Computed values

## cubic RhCoMnGe in F-43m
r2SCAN results
highest magnetic moment on any atom: 3.53 μ_B
saturation magnetic polarisation J_s: 1.15 T
absolute DOS spin polarization at E_F: 73 %
energy gain of the FM state over the most stable alternative spin configuration: 117 meV per magnetic atom
measured: saturation moment per atom 1.225 μB (LiMgPdSn-type (Y-type) cubic Heusler, 5 K, vibrating sample magnetometry up to 50 kOe)

## K2UTcO6 in P-6m2
r2SCAN results
highest magnetic moment on any atom: 1.34 μ_B
saturation magnetic polarisation J_s: 0.00 T
energy gain of the FM state over the most stable alternative spin configuration: -107 meV per magnetic atom